| Compound | Space group | System | measured | Method | Remark | Result |
|---|---|---|---|---|---|---|
| rutile RuO2 | - | (001) plane strained biaxially by -2.25% | unstrained RuO2 (rutile, P42/mnm): highest zone-centre phonon 716 cm⁻¹ (single crystal, B2g, highest of Raman-active modes only, Raman scattering) | LDA | without LO-TO splitting | maximum zone-center phonon frequency (no LO-TO splitting) 796 1/cm |
| monoclinic CdZnMgSe3 | P21 | - | - | r²SCAN | - | relative permittivity ε_r (electronic contribution, averaged over directions) 5.498; n_avg (long-wavelength limit, mean over directions) 2.345 |
| CaTlInBr2Cl2 | Cm | - | - | PET-OMAD-S (machine-learned potential) | - | isotropic aggregate V_S 1.250 km s⁻¹; θ_D^el 131.3 K |
| Nowotny–Juza ZnLiP | - | - | a = 5.779 Å (experimental value quoted from Pearson's Handbook) | PBEsol | - | lattice constant a 5.661 angstrom; theoretical density 3.782 g cm⁻³; ⟨d_NN⟩ 2.451 angstrom |
| tetragonal In3Ru | P42/mnm | (110) plane strained biaxially by -1% | - | PET-OMAD-S+D3(BJ) (machine-learned potential) | without LO-TO splitting | maximum zone-center phonon frequency (no LO-TO splitting) 275 1/cm |
| tetragonal ordered Sc0.5Al0.5N | P-4m2 | under 6 GPa | - | vdW-DF2 | - | V/N 12.7 Å^3/atom |
| trigonal CdBa2O3 | P-3m1 | - | - | HSE06 | - | computed minimum direct band gap 3.751 eV |
| trigonal GaBAs2 | P3m1 | (0001) plane strained biaxially by +1.2% | - | r²SCAN | without LO-TO splitting | maximum zone-center phonon frequency (no LO-TO splitting) 633 1/cm |